Computed values

With rVV10, we obtain for Ga2IBr (C2/m, monoclinic) (remark: without LO-TO splitting) a highest optical phonon frequency at Γ of 302 cm⁻¹. Calculations on Sc3Te2Se (P-3m1) (-4.5% uniaxial strain along [0001], other dimensions held) with GGA-PBEsol (remark: without LO-TO splitting) yield a highest optical phonon frequency at Γ of 263 cm⁻¹. With MACE-MPA-0 (machine-learned potential), we obtain for In2GaAuO6 (P-1, triclinic) (remark: without LO-TO splitting) a highest optical phonon frequency at Γ of 610 cm⁻¹. With r2SCAN meta-GGA, we obtain for Cd3Zn2S4Se (R3m, rhombohedral) (remark: without LO-TO splitting) a highest optical phonon frequency at Γ of 333 cm⁻¹. Calculations on Ta3Ni (P4/mmm) with GGA-PBEsol (remark: without LO-TO splitting) yield a highest optical phonon frequency at Γ of 188 cm⁻¹. With r2SCAN meta-GGA, we obtain for ScMo5 (C2/m, monoclinic) ((001) in-plane biaxial strain of -0.75%) (remark: without LO-TO splitting) a highest optical phonon frequency at Γ of 297 cm⁻¹. In the lab, unstrained SrFeO3 (cubic perovskite, Pm-3m) shows a highest zone-centre phonon of 559 cm⁻¹ (300 K, far-infrared ellipsometry). With GGA-PBEsol, we obtain for cubic perovskite SrFeO3 (Pm-3m, cubic) (+4.5% [001] uniaxial strain) (remark: without LO-TO splitting) a highest optical phonon frequency at Γ of 555 cm⁻¹. As measured, Al2O3 (corundum, R-3c) has a highest zone-centre phonon of 751 cm⁻¹ (ceramic, Raman backscattering). With GGA-PBEsol, we obtain for theta-Al2O3 (remark: without LO-TO splitting) a highest optical phonon frequency at Γ of 819 cm⁻¹. With GGA-PBEsol, we obtain for Ti2Co3Al (Cmmm, orthorhombic) (remark: without LO-TO splitting) a highest optical phonon frequency at Γ of 355 cm⁻¹. With r2SCAN+D3(BJ), we obtain for B2BrI5 (Pm, monoclinic) (at a pressure of 4 GPa) (remark: without LO-TO splitting) a highest optical phonon frequency at Γ of 761 cm⁻¹. Calculations on Ti4VC4 (I4/m, tetragonal) with PET-OMat-S (machine-learned potential) (remark: without LO-TO splitting) yield a highest optical phonon frequency at Γ of 718 cm⁻¹. Calculations on TiCrC2 (R3m, rhombohedral) with vdW-DF3-opt2 (remark: without LO-TO splitting) yield a highest optical phonon frequency at Γ of 720 cm⁻¹.